First-principles data

Measurements on Ni (Fm-3m) find a volume of 10.94 Å³/atom (293 K, diffraction). We ran r²SCAN on Ni and found that its volume is 10.5 Å³ per atom.
When Sn<sub>2</sub>OsLiO<sub>6</sub> in Fm-3m, cubic is calculated with GGA-PBEsol, the volume is 11.7 Å³ per atom.
In the lab, unstrained TiPbO3 (P4mm) shows a volume of 12.66 Å³/atom (90 K, diffraction). We ran PET-OMat-S (machine-learned potential) on tetragonal TiPbO<sub>3</sub> in P4mm, tetragonal (-2.4% (100) biaxial strain) and found that its volume is 13.6 Å³ per atom.
When B2NSb in P-6m2 is calculated with rev-vdW-DF2, the volume is 15.4 Å³ per atom.
We ran PET-OMat-S (machine-learned potential) on Be5Pd in F-43m (+0.5% biaxial strain in the (110) plane) and found that its volume is 9.0 Å³ per atom.
We ran GGA-PBE on WSnO<sub>5</sub> in Pm, monoclinic (at 12 gigapascals) and found that its volume is 12.6 Å³ per atom.
When Mn2P (P-62m) is measured, the volume is 12.26 Å³/atom (diffraction). When Mn<sub>2</sub>P in P-62m, hexagonal (FM) is calculated with GGA-PBE, the volume is 11.6 Å³ per atom.
Experiment gives Mn2Ba2Sb2O (P63/mmc) a volume of 27.50 Å³/atom (diffraction). When Mn<sub>2</sub>Ba<sub>2</sub>Sb<sub>2</sub>O in P6<sub>3</sub>/mmc, hexagonal is calculated with GGA-PBEsol, the volume is 26.2 Å³ per atom.